First-principles data

| crystal | space group | case | method | volume per atom [Å^3/atom] | lab value |
|---|---|---|---|---|---|
| TiCu3Al4 | P4/mmm | - | GGA-PBEsol | 13.7 | - |
| LiS8 | C2/m, no. 12 | - | BEEF-vdW | 22.6 | - |
| Ti2LiC | Cm, no. 8 | - | r2SCAN meta-GGA | 15.3 | - |
| AlZnMg6 | Pm-3, no. 200 | - | N12-SX | 20.4 | - |
| L12 Pd3Ti | - | +2% biaxial strain parallel to (001) | revTPSS | 14.8 | unstrained Pd3Ti (Pm-3m): volume = 13.94 Å³/atom (diffraction) |
| Sr6S5Se | C2/m, no. 12 | +1.5% biaxial strain parallel to (001) | MACE-MPA-0 (machine-learned potential) | 28.9 | - |
| Ru3Nb | I4/mmm, no. 139 | - | GGA-PBEsol | 14.3 | - |
| Zr3CdC | Pm-3m | - | HSE06 hybrid DFT | 18.9 | - |
| Al7Cu | Cmmm, no. 65 | - | r²SCAN+D3(BJ)+SOC | 15.1 | - |
| Cd2C | Fm-3m, no. 225 | - | HSE06 hybrid DFT | 16.4 | - |
| Cd2CaCs2Se4 | C2/m, no. 12 | - | r2SCAN meta-GGA | 32.5 | - |
| Li3MoSe3F3 | R3 | - | HSE06 hybrid DFT | 16.9 | - |
| HgMg6S6Se | R3m, no. 160 | - | GGA-PBEsol | 23.4 | - |
| In4Sr3BaN4 | I4mm, no. 107 | - | PET-OMAD-S (machine-learned potential) | 21.1 | - |
| In4NPAs2 | R3m | -1% uniaxial strain along [1-100] | GGA-PBEsol | 24.0 | - |
| Ag5Sr | F-43m, no. 216 | - | r²SCAN+SOC | 20.8 | Ag5Sr (P6/mmm): volume = 21.47 Å³/atom (diffraction) |
| CsK3Au2Bi2 | Pm | - | DFT-LDA | 33.9 | - |
| Zr3MgN | Pmmm, no. 47 | -2.4% biaxial strain parallel to (100) | r²SCAN+SOC | 18.4 | - |
| Pb3S2I2 | C2/m | - | HISS | 35.6 | - |
| AuNa3O | Pm-3m, no. 221 | +2% biaxial strain parallel to (001) | WC | 19.3 | - |
| Al2GaInSb4 | P-42m, no. 111 | - | GGA-PBEsol | 30.3 | - |
| Cs2AsF5 | I4mm, no. 107 | - | rSCAN | 22.5 | - |
| Sc3AlN4 | C2/m | +0.75% biaxial strain in the (001) plane | vdW-DF2 | 11.4 | - |
| HfNb2Mo3 | Amm2 | - | r²SCAN+SOC | 17.2 | - |
| NiCdOS | P4/nmm, no. 129 | - | GGA-PBEsol | 14.9 | - |
| Th2NSbO | P3m1, no. 156 | - | SevenNet-0 (machine-learned potential) | 22.0 | - |
| CuGe2As3 | Cc, no. 9 | - | GGA-PBEsol | 21.8 | - |
| Y2La2GePTe2 | P2/m, no. 10 | - | PET-OMat-S (machine-learned potential) | 29.4 | - |
| AlCsSeS | Ama2, no. 40 | uniaxial strain ∥ [001]: +1% | DFT-LDA | 33.0 | - |
| ZrWC2 | P-6, no. 174 | - | optB86b-vdW | 12.2 | - |
| diamond (carbon) | - | +1.2% biaxial strain parallel to (110) | DFT-LDA | 5.6 | unstrained C (Fd-3m): volume = 5.67 Å³/atom (283 K, diffraction) |
| Sc3Sb2Se | Immm | - | optB88-vdW | 23.9 | - |